MoSSe (P63mc), +2.4% biaxial strain in the (0001) plane by GFN1-xTB (tight binding) (remark: doubtful: it relaxed to a cell whose proportions differ from the given one's by over 8%) -> atomic volume 20 Å3/atom
rock salt SnSb by r2SCAN+rVV10 -> ν$_{VRH}$ 0.281, v$_L$ (polycrystal) 3.839 km/s, v$_t$ (polycrystal) 2.117 km/s, θ$_D$^el 229.8 K; vs lab value: SnSb (rhombohedral, incommensurately modulated superlattice, R-3m): Debye temperature = 208 K (calorimetric, specific heat)
FeCo$_2$Ni (P4mm) by WC -> magnetization M 1.6 μB/atom
HfZrNbN$_3$ (Imm2) by revPBE -> average DOS within approximately ±0.2 eV of the Fermi level 0.332 states/eV per atom
BaPbZr$_2$O$_6$ (P4/mmm) by HSE06@PBE -> calculated VBM–CBM gap 4.8 eV
Sr2TiPbO6 (P4/mmm) by SevenNet-0 (machine-learned potential) -> modulus of rigidity (Hill average) 74.96 GPa, polycrystalline Young's modulus (Hill) 188.7 GPa, single-crystal elastic constant C11 249.0 GPa, single-crystal elastic constant C12 67.98 GPa, single-crystal elastic constant C13 70.29 GPa, single-crystal elastic constant C33 257.1 GPa
Mg$_3$GaP (Pm$\bar{3}$m) by GGA-PBE -> E$_f$ 0.0 eV atom⁻¹
In$_6$GaP$_5$As$_2$ (I4mm), +2.4% biaxial strain in (001), no Poisson relaxation by PET-OMat-S (machine-learned potential) -> strain energy 11.73 meV atom⁻¹, avg. in-plane stress (+ = tension) 3.361 GPa
YH$_2$F (P4/mmm), at 1.5 GPa by GGA-PBE -> atomic volume 19 Å3/atom
AsB$_3$O$_6$ (C2), +3% strain applied along the [001] axis by GW (G0W0 from PBE) -> calculated VBM–CBM gap 6.8 eV
ordered Hf$_{0.5}$Zr$_{0.5}$N (P$\bar{6}$m2) by GGA-PBEsol -> atomic volume 12 Å3/atom
Mg$_3$H$_4$O$_5$ (P$\bar{3}$m1) by rev-vdW-DF2 -> unit cell dimension a 3.099 Å, c 12.03 Å, density 2.603 g/cm3, average nearest-neighbor distance 1.347 Å